Calculated properties

Q: What does HSE06@PBE give for the (110) surface of zinc-blende GaAs (space group F-43m) (22.4 Å film)?
A: The conduction band minimum below the vacuum level is 4.12 eV.
When it is measured, the electron affinity is 4.07 eV (single crystal, (110) face, photoelectric threshold minus gap).

Q: What does PBEsol give for the (010) surface plane of Cd₂HgSTe₂ (space group Imm2, #44) (8.9 Å thick film)?
A: The surface formation energy is 0.24 J m-2.

Q: What does PBE give for the (100) surface plane of CoPW (space group Pnma, #62) (11.6 Å thick film)?
A: The surface formation energy is 2.85 J m-2.

Task: estimate the HSE06@PBE result for a neutral N interstitial in AlN (space group F-43m) (54-atom cell).
Answer: theoretical HOMO-LUMO gap 2.405 eV and largest atomic spin magnetic moment 0.239 Bohr magnetons

Task: estimate the PBE result for a neutral Si vacancy in Ti2SiGe (space group Pmmm) (32-atom cell).
Answer: average DOS within approximately ±0.4 eV of the Fermi level 0.743 states/eV per atom

Q: What does LDA give for the (101̄0) surface plane of ZnTe (zinc telluride) (space group P6₃mc, #186) (3.7 Å thick film)?
A: The ionisation energy is 5.68 eV.
In the lab, ZnTe (phase not stated) shows an ionisation energy of 5.76 eV (photothreshold).

Task: estimate the PW91 result for In (indium) (space group Im3̄m, #229).
Answer: average volume per atom 27.5 Å3/atom
As measured, In (I4/mmm) has a volume of 25.49 Å³/atom (diffraction).

Q: What does LAK give for Cu-site Co in Cu₂O₂Sr (space group I4₁/amd, #141) (25% Co substitution)?
A: The total spin moment ms of the cell is 2 Bohr magnetons and the largest atomic spin magnetic moment is 1.970 Bohr magnetons.

Task: estimate the PET-OMat-S (machine-learned potential) result for the (101̄0) surface plane of CrMnSe₂ (space group P3̄m1, #164) (13.2 Å thick film) (remark: not the ground state).
Answer: surface formation energy 0.41 J m-2

Q: What does PBEsol give for In4AlAs5 (space group Cm)?
A: The average volume per atom is 27.2 Å3/atom.

Task: estimate the SCAN result for the (001) surface plane of α-cristobalite silica (space group P4₁2₁2, #92) (8.9 Å thick film) (remark: doubtful: it includes the strain energy of another functional's geometry).
Answer: surface formation energy 2.18 J m-2
Experiment gives SiO2 (amorphous, fused silica) a mean surface energy of 0.3 J/m² (approximate, solid-vapour).

Q: What does PBE+D3(BJ) give for wurtzite cadmium selenide (space group P6₃mc, #186)?
A: The theoretical lowest direct bandgap is 0.741 eV.
When CdSe (P63mc) is measured, the band gap is 1.73 eV (wurtzite, at Γ).

Task: estimate the PBE result for the (111) surface plane of K₂PdCl₆ (potassium hexachloropalladate(IV)) (space group Fm3̄m, #225) (5.7 Å thick film).
Answer: conduction band minimum below the vacuum level 5.39 eV

Task: estimate the PBE result for the (010) surface plane of Al₂AsGa₃P₄ (space group Cm, #8) (3.9 Å thick film).
Answer: conduction band minimum below the vacuum level 3.61 eV

Q: What does PBEsol give for a neutral Ag vacancy in Ag3AsS3 (space group R3c) (28-atom cell, from the pure elements)?
A: The formation energy E_f is 0.22 eV.

Task: estimate the PET-OMat-S (machine-learned potential) result for a neutral In-on-Ga antisite (site 2 of 2) in In3GaN4 (space group Pm) (32-atom cell, from the pure elements).
Answer: formation energy E_f 0.93 eV

Task: estimate the PBEsol result for CoFeTi₂ (space group P4/mmm, #123).
Answer: average DOS within approximately ±0.4 eV of the Fermi level 0.768 states/eV per atom, spin polarisation near the Fermi level 29.45 % and largest atomic spin magnetic moment 0.754 Bohr magnetons

Q: What does PBE give for Ga2Al5 (space group R-3m)?
A: The a-axis lattice constant is 2.871 Å and the unit-cell parameter c is 50.03 Å.

Q: What does SevenNet-0 (machine-learned potential) give for Al₂GaInO₈Si (space group Cm, #8)?
A: The average volume per atom is 10.8 Å3/atom.

Task: estimate the LDA result for the (112̄0) surface plane of rhombohedral bismuth (space group R3̄m, #166) (9.2 Å thick film) (remark: doubtful).
Answer: average DOS within approximately ±0.2 eV of the Fermi level 0.267 states/eV per atom

Task: estimate the SevenNet-l3i5 (machine-learned potential) result for O-site N in cubic strontium titanate (1 out of 24).
Answer: ΔE_sub 4.86 eV

Q: What does PBEsol give for scheelite-type sodium perrhenate (remark: doubtful: the run may have ended in a false, metastable or unconverged electronic or spin state)?
A: The average high-frequency dielectric constant is 3.742.

Task: estimate the MACE-MPA-0 (machine-learned potential) result for CdMgO₄Zn₂ (space group P3m1, #156).
Answer: average volume per atom 13.4 Å3/atom

Task: estimate the r2SCAN result for a neutral Se vacancy (next to 1 Hf and 2 Zr) in a sheet of HfSe₆TaZr (27-atom supercell, elemental reference states).
Answer: formation energy E_f 3.02 eV